Calculated properties

Q: What does MACE-MPA-0 (machine-learned potential) give for Bi2 La3 O9 Ti1 (#65) (remark: without LO-TO splitting)?
A: The ω_max(Γ) is 630 cm-1.

Task: estimate the GGA-PBEsol result for As2 In6 P1 Sb3 (#6) (remark: without LO-TO splitting).
Answer: ω_max(Γ) 291 cm-1

Task: estimate the GGA-PBE result for ordered HgSe₀.₄Te₀.₆ (#160) (+2% biaxial strain in the (001) plane) (remark: without LO-TO splitting).
Answer: ω_max(Γ) 147 cm-1

Q: What does SevenNet-0 (machine-learned potential) give for Al1 Ga1 In1 P3 (#156) (remark: without LO-TO splitting)?
A: The ω_max(Γ) is 385 cm-1.

Task: estimate the GGA-PBEsol result for ordered Ga₀.₅Al₀.₅N (#156) (+1.5% uniaxial strain along [1-100], other dimensions held) (remark: without LO-TO splitting).
Answer: ω_max(Γ) 689 cm-1

Q: What does PET-MAD-S 1.6 (machine-learned potential) give for alpha-Al2O3 (R-3c) (at 10 GPa) (remark: without LO-TO splitting)?
A: The ω_max(Γ) is 785 cm-1.
In the lab, Al2O3 (corundum, R-3c) at ambient pressure shows a highest zone-centre phonon of 751 cm⁻¹ (ceramic, Raman backscattering).

Task: estimate the GGA-PBEsol result for TiSiO₄ (titanium orthosilicate) (#65) (remark: without LO-TO splitting).
Answer: ω_max(Γ) 849 cm-1

Q: What does PET-OMat-S (machine-learned potential) give for Ni1 Pt1 Te2 (#164) (remark: without LO-TO splitting)?
A: The ω_max(Γ) is 186 cm-1.

Task: estimate the r²SCAN result for GaAl2P2As (Imm2) (+1.5% shear strain between [001] and [100]) (remark: without LO-TO splitting).
Answer: ω_max(Γ) 441 cm-1

Q: What does PET-OMat-S (machine-learned potential) give for Al2 As5 B1 Ga1 Tl1 (#160) (remark: without LO-TO splitting)?
A: The ω_max(Γ) is 595 cm-1.

Q: What does PET-MAD-S 1.6 (machine-learned potential) give for ScInN2 (P4/mmm) (remark: without LO-TO splitting)?
A: The ω_max(Γ) is 518 cm-1.

Task: estimate the PET-OMat-S (machine-learned potential) result for ordered Ta₀.₅Nb₀.₅Ru (#123) (-3.6% biaxial strain in the (001) plane, other dimensions held) (remark: without LO-TO splitting).
Answer: ω_max(Γ) 215 cm-1

Q: What does MACE-MPA-0 (machine-learned potential) give for Al1 B1 Ga2 Sb4 (#6) (remark: without LO-TO splitting)?
A: The ω_max(Γ) is 433 cm-1.

Q: What does SevenNet-0 (machine-learned potential) give for an atomically thin sheet of ordered InSe₀.₅S₀.₅ (+2% biaxial strain in its plane) (remark: without LO-TO splitting)?
A: The ω_max(Γ) is 256 cm-1.

Task: estimate the GGA-PBEsol result for Sc2O3 (P6/mmm) (on the lattice of Y2O3) (remark: without LO-TO splitting).
Answer: ω_max(Γ) 522 cm-1
Measurements on unstrained Sc2O3 (Ia-3) find a highest zone-centre phonon of 669 cm⁻¹ (powder, Raman).

Task: estimate the GGA-PBE result for SrPtAs (P63/mmc) (-2.4% uniaxial strain along [1-100]) (remark: without LO-TO splitting).
Answer: ω_max(Γ) 217 cm-1

Task: estimate the EAM (force field) result for Co1 Pt1 (#44) (remark: without LO-TO splitting).
Answer: ω_max(Γ) 251 cm-1

Task: estimate the GFN1-xTB (tight binding) result for SnSi5C6 (Cm) (remark: without LO-TO splitting).
Answer: ω_max(Γ) 841 cm-1

Task: estimate the DFT-LDA result for Al1 Ga1 N1 P1 (#156) (+1% biaxial strain in the (0001) plane) (remark: without LO-TO splitting).
Answer: ω_max(Γ) 555 cm-1

Q: What does MACE-MPA-0 (machine-learned potential) give for CdZnSn4O10 (Amm2) (remark: without LO-TO splitting)?
A: The ω_max(Γ) is 689 cm-1.

Task: estimate the PET-MAD-S 1.6 (machine-learned potential) result for Au3 Cu1 In4 (#10) (remark: doubtful: it relaxed to a cell whose proportions differ from the given one's by over 8%; without LO-TO splitting).
Answer: ω_max(Γ) 184 cm-1

Q: What does PET-OMat-S (machine-learned potential) give for C1 F1 K1 Mn1 O3 (#187) (remark: not the ground state; without LO-TO splitting)?
A: The ω_max(Γ) is 1449 cm-1.

Task: estimate the GGA-PBE result for icosahedral boron arsenide (B₆As) (remark: without LO-TO splitting).
Answer: ω_max(Γ) 1001 cm-1

Task: estimate the GGA-PBE result for hexagonal cesium magnesium chloride (#194) (+0.5% biaxial strain in the (0001) plane) (remark: without LO-TO splitting).
Answer: ω_max(Γ) 361 cm-1